{"formula": "Ag6InSn", "sg": "P4/mmm", "case": "+3% biaxial strain in the (001) plane", "xc": "LDA", "V/N [Å3/atom]": 18}
{"formula": "orthorhombic Ta2O5", "sg": "Pmmn", "case": "uniaxial [010] strain of -0.75%", "xc": "PBE", "V/N [Å3/atom]": 14, "experimental value": "unstrained Ta2O5 (Pmmm): volume = 12.73 Å³/atom (diffraction)"}
{"formula": "vacancy-ordered double perovskite Cs2PtCl6", "sg": "Fm-3m", "xc": "PET-MAD-S 1.6 (machine-learned potential)", "V/N [Å3/atom]": 31, "experimental value": "volume = 29.35 Å³/atom (diffraction)"}
{"formula": "tetragonal PbS2", "sg": "I4/mcm", "xc": "PBEsol", "V/N [Å3/atom]": 23}
{"formula": "rhombohedral Zr6CN3", "sg": "R3", "case": "uniaxial [0001] strain of +2.25%", "xc": "PBE", "V/N [Å3/atom]": 15}
{"formula": "cubic Pd2AuBi", "sg": "Fm-3m", "xc": "PET-OMAD-S (machine-learned potential)", "V/N [Å3/atom]": 18}
{"formula": "rhombohedral ZrNbO4", "sg": "R-3m", "case": "uniaxial [11-20] strain of -2.25%", "xc": "PBE", "V/N [Å3/atom]": 11}
{"formula": "half-Heusler YNiBi", "sg": "F-43m", "xc": "PBEsol", "V/N [Å3/atom]": 22}
{"formula": "orthorhombic ordered Ta0.5Nb0.5P", "sg": "Pmm2", "xc": "PBEsol", "V/N [Å3/atom]": 16}
{"formula": "orthorhombic PtSi", "sg": "Pnma", "case": "uniaxial [100] strain of +3%", "xc": "PBE", "V/N [Å3/atom]": 16, "experimental value": "unstrained PtSi (Pnma): volume = 14.95 Å³/atom (diffraction)"}
{"formula": "double perovskite La2CrFeO6", "sg": "R-3", "xc": "PBE", "remark": "not the ground state", "V/N [Å3/atom]": 12}
{"formula": "W2SnGeO8", "sg": "Cmm2", "xc": "PBEsol", "V/N [Å3/atom]": 13}
{"formula": "rhombohedral CaZnSeTe", "sg": "R3m", "case": "pressurized to 1.5 GPa", "xc": "PBEsol", "V/N [Å3/atom]": 24}
{"formula": "rhombohedral PbFe2SnO6", "sg": "R3", "xc": "PBE", "V/N [Å3/atom]": 12}
{"formula": "cubic CaMgGe", "sg": "F-43m", "xc": "r2SCAN", "V/N [Å3/atom]": 26}
{"formula": "trigonal BaSrIn4Bi4", "sg": "P-3m1", "xc": "PET-OMat-S (machine-learned potential)", "V/N [Å3/atom]": 39}
{"formula": "tetragonal CuSn2ZnO4", "sg": "P4mm", "xc": "r2SCAN+rVV10", "V/N [Å3/atom]": 14}
{"formula": "tetragonal Ag2CoMnO4", "sg": "I-4m2", "xc": "PET-OMat-S (machine-learned potential)", "V/N [Å3/atom]": 12}
{"formula": "orthorhombic GeSi2O6", "sg": "C222", "case": "uniaxial [010] strain of +1%", "xc": "PBEsol", "V/N [Å3/atom]": 15}
{"formula": "rhombohedral HfTiNO", "sg": "R3m", "xc": "MACE-MPA-0 (machine-learned potential)", "V/N [Å3/atom]": 11}
{"formula": "cubic ordered Sn0.25Si0.75C", "sg": "P-43m", "case": "uniaxial [111] strain of +0.5%", "xc": "PBEsol", "V/N [Å3/atom]": 12}
{"formula": "monoclinic Na2TaO3", "sg": "C2/m", "xc": "PBEsol", "V/N [Å3/atom]": 12}
{"formula": "cubic LaCaAlTiO6", "sg": "F-43m", "xc": "PBE", "V/N [Å3/atom]": 11}
{"formula": "trigonal Ge2Fe2O5", "sg": "P-3m1", "xc": "rev-vdW-DF2", "V/N [Å3/atom]": 12}
{"formula": "Y2ScAlO6", "sg": "P4/mmm", "xc": "SevenNet-l3i5 (machine-learned potential)", "V/N [Å3/atom]": 12}
{"formula": "trigonal GePbCSn", "sg": "P3m1", "xc": "PET-OMat-S (machine-learned potential)", "V/N [Å3/atom]": 23}
{"formula": "monoclinic TiSiO4", "sg": "P2", "xc": "MACE-MPA-0 (machine-learned potential)", "V/N [Å3/atom]": 16}
{"formula": "trigonal Cd2ZnS2Se", "sg": "P3m1", "case": "uniaxial [11-20] strain of +3.6%", "xc": "RPBE", "V/N [Å3/atom]": 26}
{"formula": "wurtzite InSb", "xc": "PBEsol", "V/N [Å3/atom]": 35, "experimental value": "InSb (F-43m): volume = 34.12 Å³/atom (diffraction)"}
{"formula": "monoclinic HfPtSe4", "sg": "C2/m", "case": "(100) in-plane biaxial strain of -1.6%", "xc": "rev-vdW-DF2", "V/N [Å3/atom]": 23}
{"formula": "rhombohedral Zr2CSi", "sg": "R-3m", "xc": "PET-OMAD-S (machine-learned potential)", "V/N [Å3/atom]": 16}
{"formula": "cubic Li2PdGa", "sg": "F-43m", "xc": "rSCAN", "V/N [Å3/atom]": 14}